Simulation summary

PBE run on T1-Mo5Si3 finished: lattice constant a = 9.681 Å, lattice constant c = 4.920 Å [lab value: a = 9.648, c = 4.913 Å (W5Si3 type)]
revPBE+D3 run on EuIrGe3 in I4mm finished: lattice constant a = 4.372 Å, lattice constant c = 10.021 Å [lab value: a = 4.43, c = 10.041 Å (tetragonal BaNiSn3-type, powder XRD)]
PBEsol run on titanium chloride TiCl4 in P21/c, #14 finished: lattice constant a = 10.148 Å, lattice constant b = 6.783 Å, lattice constant c = 10.155 Å, cell angle β = 102.27 degrees
vdW-DF3-opt2 run on eskolaite (Cr2O3) finished: lattice constant a = 4.890 Å, lattice constant c = 13.752 Å [lab value: a = 4.961 Å (corundum, 298 K)]